Calculations on the (11-20) surface plane of lanthanum copper oxysulfide (LaCuOS) (P-6m2, #187) (thickness t = 6.0 Å) with HSE yield a theoretical band gap E<sub>g</sub> of 2.78 eV. Measurements on bulk LaCuOS (ZrCuSiAs type, P4/nmm) find a band gap of 3.1 eV. Calculations on ZnCdGeSiO6 (R3) with GW (G₀W₀@PBE) yield a theoretical band gap E<sub>g</sub> of 4.25 eV. Calculations on an isolated sheet of In<sub>3</sub>Ga<sub>3</sub>S<sub>3</sub>Te<sub>2</sub>Se with HSE yield a theoretical band gap E<sub>g</sub> of 2.84 eV. Calculations on ordered In<sub>0.5</sub>Ga<sub>0.5</sub>Se (P-3m1, #164) with DFT-LDA yield a theoretical band gap E<sub>g</sub> of 0.23 eV. Calculations on nickel trialuminide (NiAl<sub>3</sub>) (Pnma, #62) with GGA-PBEsol yield a theoretical band gap E<sub>g</sub> of 0.00 eV. Measurements on it find a band gap of 0 eV (metallic, no gap). With r²SCAN, we obtain for ZrVP (Pnma, #62) a theoretical band gap E<sub>g</sub> of 0.00 eV. With HSE06@PBE, we obtain for bismuth(III) telluride (Bi<sub>2</sub>Te<sub>3</sub>) (R-3m, #166) a theoretical band gap E<sub>g</sub> of 0.53 eV. Experimentally, Bi2Te3 (R-3m) has a band gap of 0.21 eV. Calculations on the (110) surface of Sc3InAlN5 (I4mm) (4.5 Å film) with GGA-PBE yield a theoretical band gap E<sub>g</sub> of 0.74 eV. With GLLB-SC, we obtain for an isolated sheet of WSeTe (Pm, #6) (1 monolayer) a theoretical band gap E<sub>g</sub> of 1.69 eV. Calculations on Ta9Co2S6 (P-62m) with r²SCAN yield a theoretical band gap E<sub>g</sub> of 0.00 eV. Calculations on YSc<sub>2</sub>GaAlN<sub>5</sub> (Cm, #8) with r²SCAN+rVV10 yield a theoretical band gap E<sub>g</sub> of 1.32 eV. With DFT-LDA, we obtain for stannous oxide (SnO) (Pmn2<sub>1</sub>, #31) a theoretical band gap E<sub>g</sub> of 1.24 eV. When SnO (P4/nmm) is measured, the band gap is 0.7 eV. Calculations on calcite-type InBO3 (R-3c) with GGA-PBE yield a theoretical band gap E<sub>g</sub> of 2.63 eV. Experimentally, InBO3 (R-3c) has a band gap of 5.4 eV (powder). Calculations on Ba2HfPbO6 (P4/mmm) with HSE06@PBE yield a theoretical band gap E<sub>g</sub> of 1.60 eV. Calculations on SnSiO4 (I-4) with HSEsol yield a theoretical band gap E<sub>g</sub> of 5.03 eV. Calculations on the (0001) surface of alpha-Ga2O3 (R-3c) (4.5 Å film) with HSE06@PBE yield a theoretical band gap E<sub>g</sub> of 3.89 eV. In the lab, bulk Ga2O3 (α, corundum, R-3c) shows a band gap of 5.1 eV. Calculations on the (001) surface of MoSi2-type Ti2Zn (I4/mmm) (5.4 Å film) with GGA-PBE yield a theoretical band gap E<sub>g</sub> of 0.00 eV. Calculations on Heusler FeCo2Ge (Fm-3m) with GGA-PBEsol yield a theoretical band gap E<sub>g</sub> of 0.00 eV. Calculations on a sheet of Sn2GeSi3P6 with PBE0@PBE yield a theoretical band gap E<sub>g</sub> of 2.84 eV. Calculations on the (1 0 0) surface plane of B19 MoIr (Pmma, #51) (thickness t = 13.4 Å) with r²SCAN+rVV10 yield a theoretical band gap E<sub>g</sub> of 0.00 eV. Experimentally, bulk MoIr (Pmma) has a band gap of 0 eV (a metal, no gap). Calculations on the (1 1 0) surface plane of Hf<sub>6</sub>C<sub>5</sub> (C2/m, #12) (thickness t = 14.0 Å) with r²SCAN yield a theoretical band gap E<sub>g</sub> of 0.00 eV. Calculations on an isolated sheet of BiSbSeTe<sub>2</sub> (C2/m, #12) (1 monolayer) with PBE0@PBE yield a theoretical band gap E<sub>g</sub> of 1.75 eV. Calculations on the (100) surface of SrSnN2 (P4/nmm) (4.0 Å film) with HSE03 yield a theoretical band gap E<sub>g</sub> of 1.08 eV. Calculations on RuCoAl<sub>2</sub> (Fm-3m, #225) with GGA-PBEsol yield a theoretical band gap E<sub>g</sub> of 0.00 eV.